Crystal	Symmetry	System	Functional	Remark	Result	experimental value
cyanogen	Pbca	-	RS-DDH	-	calculated band gap 8.6 eV	-
Co₃Mg₄PtSb₄	P4̄3m	-	PET-OMat-S (machine-learned potential)	-	transverse speed of sound in a polycrystal 2.382 km/s; elastic Debye temperature 295.4 K	-
Ba₄BrHN₂	R3̄m	-	DFT (r2SCAN)	-	mean electron effective mass 0.75 electron masses	-
La₂NiO₆V	R3̄	-	PBEsol+SOC	not the ground state	calculated band gap 0.0 eV	-
γ-GaSe	R3m	+4.5% shear strain between [11-20] and [1-100]	HISS	-	calculated smallest direct gap 2.258 eV	unstrained GaSe (R3m): band gap = 2.0 eV
Cl₇RbSc₂	Cmmm	(001) biaxial strain, ε = +3%	vdW-DF3-opt2	-	calculated band gap 2.4 eV	-
Sc4PdPt3Zn2	Cm	-	DFT (PBEsol)	-	longitudinal speed of sound in a polycrystal 4.521 km/s; transverse speed of sound in a polycrystal 2.175 km/s; elastic Debye temperature 279.7 K	-
Ba₂CaTe₃	P3̄m1	-	DFT (r2SCAN)	-	formation energy -2.0 eV per atom	-
BaHfO₈P₂	P3̄m1	(0001) biaxial strain, ε = -1.5%	revPBE0	-	calculated smallest direct gap 7.216 eV	-
Ta3NbCN3	Pm	-	DFT (PBEsol)	-	density 13.29 g/cm³; mean distance to the nearest neighbour 2.210 Å; lattice constant a 5.110 Å; lattice constant b 2.951 Å; lattice constant c 5.714 Å; β of the conventional cell 90.03 °	-
AgCu₂Ru₃	P3m1	-	r2SCAN+rVV10	-	net magnetic moment 0.2 μB per atom	-
CdYAl4	Immm	-	r2SCAN+rVV10	doubtful: it includes the strain energy of another functional's geometry	formation energy -0.2 eV per atom	-
ordered In₀.₆Al₀.₄P	I4̄m2	-	DFT (PBEsol)	-	formation energy -0.3 eV per atom	-
CuGaInLiTe₄	I4̄	-	PET-OMat-S (machine-learned potential)	-	volume 31 Å³ per atom	-
IrAl2	P-62m	-	DFT (PBEsol)	-	formation energy -0.8 eV per atom	-
Ge₂P₃PbW₆	Cmm2	-	r2SCAN+rVV10	-	density of states within about 0.4 eV of the Fermi level 0.426 states/eV per atom; energy of mixing from W2GeP and W2PbP in the P4mm structure 84.22 meV/atom	-
AsBrO	P4/nmm	in the SbOBr lattice	r2SCAN+D3(BJ)	-	mean distance to the nearest neighbour 2.471 Å; mean distance from the As site to its 4 nearest neighbours 2.162 Å	-
BeGeN₂	I4̄2d	-	DFT (PBEsol)	-	hole mass (harmonic mean over directions) 0.544 m_e; shear modulus (Hill average) 145.3 GPa; Young's modulus (Hill average) 351.8 GPa; elastic constant C11 319.2 GPa; elastic constant C12 140.6 GPa	-
BiGa₂In₂P₃	R3m	-	DFT (PBEsol)	-	volume 25 Å³ per atom	-
BiBr₂Ca₄P	P2/m	-	HISS	-	calculated band gap 1.4 eV	-
BiNa₂O₆Ta	R3	(101̄0) biaxial strain, ε = +1.6%	DFT (PBEsol)	without LO-TO splitting	highest zone-center phonon frequency 781 cm⁻¹	-
ZrNi4Au	F-43m	-	RPA@r2SCAN	-	formation energy -0.4 eV per atom	-
AgCsF₅	C2/m	-	PET-MAD-S 1.6 (machine-learned potential)	-	volume 18 Å³ per atom	-
Au5In	P-62m	-	hybrid DFT (HSE06)	-	density of states within about 0.2 eV of the Fermi level 0.256 states/eV per atom	-
C₂LuTa	R3̄m	-	DFT (PBEsol)	without LO-TO splitting	highest zone-center phonon frequency 690 cm⁻¹	-
AuCuGa₂O₄	P6̄m2	pressure: 4 GPa	PET-OMAD-S (machine-learned potential)	-	lowest optical phonon at the zone centre (negative if imaginary) 47.02 cm⁻¹	-
MgCd3Hg2Se2Te4	P1	-	hybrid DFT (HSE06)	-	highest zone-centre vibration of the computed cell 259.1 cm⁻¹; energy of mixing from Cd2HgSeTe2 and Mg2HgSeTe2 in the Cm structure -2.263 meV/atom	-
orthorhombic tridymite (silica)	C222₁	pressure: 1.5 GPa	hybrid DFT (HSE06)	-	longest distance from O to its first shell of neighbours 1.611 Å; change in volume -6.918 %	-
Al₂InNP₂	I4̄m2	-	DFT (PBEsol)	-	hole mass (harmonic mean over directions) 0.186 m_e; shear modulus (Hill average) 44.06 GPa; Young's modulus (Hill average) 114.9 GPa; elastic constant C11 177.6 GPa; elastic constant C12 68.75 GPa	-
Ge₂IrNi₂Pt	P4mm	-	DFT (PBEsol)	-	volume 13 Å³ per atom	-
SnSiSSe3	P3m1	-	rVV10	without LO-TO splitting	highest zone-center phonon frequency 409 cm⁻¹	-
Bi2O2S	Pnnm	-	r2SCAN+D3(BJ)-ATM	-	static dielectric constant 221	-